Calculated properties

Pb$_3$S$_2$Se [No. 164], (11-20) face, 8.4 Å thin film
functional: DFT (LDA)
E$_{vac}$ − E$_{VBM}$: 4.79 eV

CdSrF$_4$ [No. 166], (11-20) face, 5.9 Å thin film
functional: DFT-PBEsol
conduction band minimum below the vacuum level: 2.61 eV

In$_4$CuAg [No. 97], (100) face, 6.9 Å thin film
functional: DFT-PBE
density of states N(E) averaged over approximately E$_F$ ± 0.2 eV: 0.446 states/eV per atom

KSi$_3$P$_3$ [No. 62]
functional: PET-OMAD-S (machine-learned potential)
B$_0$: 25 GPa

FePS$_3$ [No. 12], sheet, 2-layer
functional: rev-vdW-DF2
vacuum work function: 5.44 eV
experimental value: FePS3 (layered van der Waals crystal, C2/m): work function 4.9 eV ((001) face, UPS)

SnNb$_3$Se$_2$S$_6$, sheet
functional: DFT-PBEsol
mean nearest-neighbour (NN) spacing: 2.493 angstrom
vertical distance between the top and bottom atoms: 3.276 angstrom
unit-cell edge length a: 7.102 angstrom
average distance from S to its 3 nearest neighbors: 2.499 angstrom
average distance from Se to its 3 nearest neighbors: 2.624 angstrom

Sn$_3$S$_2$Se$_4$ [No. 12], sheet, 2-layer
functional: PBE+D3(BJ)
conduction band minimum below the vacuum level: 5.23 eV

Co [No. 225], (111) face, 10.0 Å thin film
functional: LDA (VWN)
magnetic moment per atom: 1.62 Bohr magnetons per atom

BN [F-43m]
functional: DFT-r2SCAN
E$_{form}$: -1.32 eV atom⁻¹
experimental value: formation enthalpy -266.1 kJ/mol, or -1.379 eV/atom (cubic (c-BN), 298 K)

rocksalt BaO [No. 225], (001) face, 8.4 Å thin film
functional: PW91
conduction band minimum below the vacuum level: 0.83 eV
experimental value: BaO (Fm-3m): electron affinity 1.3 eV

CdI2-type CoO$_2$, sheet, 1L
functional: DFT (LDA)
vacuum work function: 8.02 eV

D0a AlCu$_3$, (100) face, 8.5 Å thin film
functional: DFT (LDA)
vacuum work function: 4.91 eV

HfSrO$_3$ [No. 127]
functional: SevenNet-l3i5 (machine-learned potential)
atomic volume: 14.0 A^3/atom

GaS, neutral Ga vacancy ($\mathrm{V_{Ga}}$) in a sheet, periodic cell with 36 atoms
functional: DFT-PBEsol
total spin magnetic moment of the cell: 1 μ_B
largest local spin magnetic moment μ$_{spin}$: 0.139 μ_B

Ca$_2$Ge [No. 139], at a (001) biaxial strain of +1.5%
functional: DFT-PBE
calculated max. energy gap near E$_F$: 0.564 eV
calculated ε(lowest unoccupied) − ε(highest occupied): 0.564 eV

FeNb$_4$Si [No. 124]
functional: MACE-MPA-0 (machine-learned potential)
atomic volume: 16.3 A^3/atom

SiGeCO$_6$ [No. 3]
functional: DFT (LDA)
electron effective mass m*: 0.76 m0

alpha-quartz GeO2 [P3121], (0001) surface, 5.8 Å film
functional: DFT (LDA)
E$_{vac}$ − E$_{VBM}$: 8.49 eV

NiCoFe [No. 156]
functional: EAM (force field)
C$_{44}$: 48.62 GPa
ν$_{VRH}$: 0.341
longitudinal wave speed c$_L$ in a polycrystal: 5.168 km s⁻¹
aggregate shear-wave velocity V$_S$: 2.538 km s⁻¹
Debye temperature (elastic): 379.6 K
experimental value: NiCoFe (Fm-3m): Poisson's ratio 0.35 (polycrystal)

ZrHf$_2$CN$_2$ [No. 164], neutral N vacancy ($\mathrm{V_{N}}$), periodic cell with 24 atoms
functional: DFT-r2SCAN
average outward displacement of the defect's nearest neighbors: 0.041 angstrom
largest displacement magnitude among host-lattice atoms: 0.046 angstrom

ReHgO$_3$ [No. 221]
functional: SevenNet-0 (machine-learned potential)
atomic volume: 12.4 A^3/atom

CdTe, substitutional Zn impurity at the Cd site ($\mathrm{Zn_{Cd}}$), 1-in-16 replacement
functional: DFT (LDA)
unit-cell edge length a: 6.396 angstrom
mean dopant-site bond length (CN = 4): 2.623 angstrom
relative variation of the volume per atom: -1.240 %

LiSbSe$_2$ [No. 11], (010) face, 11.5 Å thin film
functional: revPBE+D3(BJ)
E$_{vac}$ − E$_{VBM}$: 4.78 eV

Ni$_2$Pt [No. 164], substitutional Al impurity at the Ni site ($\mathrm{Al_{Ni}}$), doped with 25% aluminum
functional: DFT-PBEsol
density of states N(E) averaged over approximately E$_F$ ± 0.4 eV: 1.137 states/eV per atom
degree of spin polarisation around E$_F$: -38.59 %
total spin magnetic moment of the cell: 1.417 μ_B
largest local spin magnetic moment μ$_{spin}$: 0.710 μ_B

Sb4S3Se3 [Pm]
functional: r2SCAN+D3(BJ)
E$_{form}$: -0.33 eV atom⁻¹

InGa2AlP4 [Amm2]
functional: DFT (LDA)
atomic volume: 21.0 A^3/atom

RbCsH$_2$ [No. 166]
functional: RPBE
remark: doubtful
directionally averaged hole effective mass (harmonic mean): 0.789 m0

GeSi$_3$ [No. 156], (11-20) face, H-terminated 5.8 Å slab
functional: DFT-PBEsol
slab thickness between the outermost non-H nuclei: 3.866 angstrom
smallest separation between two non-hydrogen atoms: 2.342 angstrom

MoWS$_2$Se$_2$ [No. 156]
functional: GFN1-xTB (tight binding)
remark: doubtful: it relaxed to a cell whose proportions differ from the given one's by over 8%
calculated max. energy gap near E$_F$: 1.074 eV
calculated ε(lowest unoccupied) − ε(highest occupied): 1.074 eV
experimental value: MoWS2Se2 (alloy, P63/mmc): optical gap 1.74 eV (nanostructure, UV-Vis absorbance)

InAgNi$_2$ [No. 187]
functional: DFT-r2SCAN
density of states N(E) averaged over approximately E$_F$ ± 0.4 eV: 0.702 states/eV per atom

GaTlSeTe [No. 160], sheet, 4-layer
functional: r2SCAN+D3(BJ)
remark: doubtful
vacuum work function: 5.04 eV

Li$_3$NaC$_2$O$_6$ [No. 12]
functional: r2SCAN+D3(BJ)
remark: doubtful
directionally averaged hole effective mass (harmonic mean): 3.749 m0